Simulation summary

compound & space group & system & measured & functional & result \\
\hline
InGeS & R-3m & - & - & vdW-DF3-opt2 & heat of formation -0.35 eV per atom \\
potassium tetraselenotungstate & Pnma & - & - & phonons at Γ and the response to a field (r2SCAN+rVV10) & zero-frequency dielectric constant ε(0) given to AMSET 8.6; effective polar-mode energy E$_{po}$ 15 meV \\
M'-yttrium tantalate & P2/c & - & optical gap = 5.1 eV (at an unstated temperature, from absorption and luminescence, on a powder) & r²SCAN & calculated band gap E$_g$ 4.58 eV \\
ordered Hg$_{0.5}$Cd$_{0.5}$BeS$_2$ & I$\bar{4}$2m & - & - & HSE06 & calculated band gap E$_g$ 2.65 eV \\
Na2 Pd2 Sb1 & C2/c & - & - & phonons alone in r2SCAN, at 300 K & electronic mean free path ℓ at T = 300 K calculated with r²SCAN 14.4 nm \\
α-zinc diphosphide & P4$_3$2$_1$2 & - & - & derived from AMSET without the carriers' screening of phonons (r2SCAN's bands fitted to HSE06's, with spin-orbit coupling), and from the phonons' Boltzmann equation (r2SCAN) & figure of merit zT at 600 K and optimal electron doping, with κ$_l$ scaled from its 300 K value 0.144 \\
Cu1 In1 S1 Te1 & I2$_1$2$_1$2$_1$ & - & - & HSE06 & calculated band gap E$_g$ 0.92 eV \\
bismuth zinc oxyborate & Pba2 & - & - & r2SCAN, of the electrons alone, at long wavelengths & birefringence 0.069; RI 2.067 \\
MnAl3 & I4/mmm & - & - & r²SCAN & compression modulus 80 GPa \\
Y4AsTe3 & Cmmm & - & - & PBEsol & cell volume per atom 27.1 Å³ per atom \\
Cr1 F4 Na2 & P2$_1$/c & - & - & r2SCAN+U & elastic shear modulus 24 GPa; Young's modulus 61 GPa \\
Cd1 In1 Sb1 Te1 & Pmn2$_1$ & - & - & r²SCAN & compression modulus 41 GPa \\
Lu3 O6 Sc1 & R$\bar{3}$ & - & - & r²SCAN & lattice thermal conductivity along the a axis at 300 K from the Boltzmann transport equation with r2SCAN 13.59 W m-1 K-1; BTE-calculated b-direction phonon thermal conductivity κ$_{ph}$ at 300 K in r2SCAN 13.59 W m-1 K-1; phonon thermal conductivity along the c axis at 300 K from r2SCAN Boltzmann transport calculations 11.92 W m-1 K-1; cutoff MFP giving half of the total lattice thermal conductivity at 300 K by the BTE with the r2SCAN meta-GGA 135.0 nm; direction-averaged phonon thermal conductivity of the isotopically pure crystal at 300 K from the Boltzmann transport equation with r2SCAN 13.03 W m-1 K-1; r2SCAN BTE 4ph share of heat-carrying phonon scattering at T = 300 K 2.7 % \\
Cu3 Ga3 Se8 Sn1 & P$\bar{4}$ & - & - & r2SCAN, harmonic & lowest zone-centre optical mode frequency calculated with r2SCAN (negative if imaginary) 56 cm-1; highest zone-centre mode frequency from r²SCAN, neglecting LO–TO splitting 251 cm-1; minimum r2SCAN phonon frequency at cell-doubling zone-boundary points (negative if imaginary) 33 cm-1; largest-magnitude imaginary frequency in the r2SCAN phonon spectrum (shown as negative, 0 if none) 0 cm-1; max. phonon freq. (r2SCAN) 258 cm-1; average phonon frequency (r2SCAN) 151 cm-1 \\
SrZn2O3 & Immm & - & - & HSE06 & calculated band gap E$_g$ 2.98 eV \\
Pd3 S4 Y1 & Pm$\bar{3}$n & - & - & r²SCAN & elastic shear modulus 29 GPa; Young's modulus 79 GPa \\
Bi4O7 & P-1 & - & - & r²SCAN & lattice thermal conductivity along the a axis at 300 K from the Boltzmann transport equation with r2SCAN 1.08 W m-1 K-1; BTE-calculated b-direction phonon thermal conductivity κ$_{ph}$ at 300 K in r2SCAN 0.90 W m-1 K-1; phonon thermal conductivity along the c axis at 300 K from r2SCAN Boltzmann transport calculations 1.41 W m-1 K-1; cutoff MFP giving half of the total lattice thermal conductivity at 300 K by the BTE with the r2SCAN meta-GGA 5.6 nm; direction-averaged phonon thermal conductivity of the isotopically pure crystal at 300 K from the Boltzmann transport equation with r2SCAN 1.14 W m-1 K-1; r2SCAN BTE 4ph share of heat-carrying phonon scattering at T = 300 K 22.7 % \\
pyrochlore lutetium stannate & - & - & - & HSE06 & lattice thermal conductivity (LTC) along the highest-LTC direction, HSE06-BTE, 300 K 2.20 W m-1 K-1 \\
Cd1 Ga1 Sb1 Te1 & R3m & - & - & HSE06 & calculated minimum direct band gap 0.67 eV \\
Cu2 In1 S3 & Cc & - & - & HSE06 & calculated band gap E$_g$ 0.00 eV \\
Fe1 Ga5 Mn4(1 0 2) surface & P4/mmm & - & - & r²SCAN & surface energy σ 1.40 J m-2 \\
Ag1 B1 O4 Zn2 & I$\bar{4}$2m & - & - & PBEsol, with HSE06's band energies & n-type weighted mobility μ$_n$(m$_d$*/m$_0$)^(3/2) 32 cm² V⁻¹ s⁻¹; electron mobility μ$_n$ parallel to c (tetragonal, trigonal or hexagonal symmetry) 150 cm² V⁻¹ s⁻¹ \\
Ag2 Br2 Cl2 Zn1(0 1 0) surface & C2 & - & - & r2SCAN+rVV10 & surface energy σ 0.23 J m-2 \\
Fe3 Ge2 Zr1(10$\bar{1}$2) surface & P6$_3$/mmc & - & - & r²SCAN & E$_{vac}$ − E$_F$ 3.96 eV \\
KTi4O8 & I4/m & - & - & r²SCAN & theoretical density 3.91 g/cm3; energy relative to competing phases 3 meV atom⁻¹; cohesive energy E$_c$ 6.45 eV per atom; density of states at the Fermi energy 0.33 per eV per atom \\
CaCoSi2 & P21/m & - & - & r²SCAN & elastic shear modulus 69 GPa; Young's modulus 171 GPa \\
Mo3 N1 P2 Zr3 & P$\bar{6}$2m & - & - & r²SCAN & heat of formation -0.76 eV per atom \\
CdGa4O7 & C2/c & (111) surface & - & r²SCAN & surface energy σ 1.17 J m-2 \\
Y2AuAl & Amm2 & - & - & r²SCAN & net magnetization 0.00 μ_B/atom \\
Al1 Fe3 Sc2 & P6$_3$/mmc & - & - & PBEsol & max. current spin polarization P$_{max}$ over all directions (e–ph scattering only) 0.00 %; magnitude of the mean phonon-limited current spin polarization 0.00 %; electron-phonon resistivity at 300 K along the direction of highest conductivity 106.09 uOhm cm \\
CuCd2GaTe4 & I-42m & - & - & Boltzmann equation in r2SCAN+rVV10 & fractional contribution of intermode tunnelling to κ$_{ph}$ at T = 300 K from the phonon Boltzmann equation in r2SCAN 2.36 %; κ$_L$ anisotropy (max/min) at 300 K from the r²SCAN phonon BTE 1.19; r2SCAN BTE phonon thermal conductivity κ$_{ph}$ in the direction of poorest heat conduction at 300 K 3.80 W m-1 K-1; average phonon broadening relative to mode frequency at 300 K from the BTE with the r2SCAN functional 1.83 %; isotropically averaged lattice contribution to the thermal conductivity at 300 K (vdW-corrected r2SCAN) 4.3 W m-1 K-1 \\
Al1 Cu2 Se3 & Cc & - & - & Boltzmann equation in r2SCAN & average phonon broadening relative to mode frequency at 300 K from the BTE with the r2SCAN functional 1.41 % \\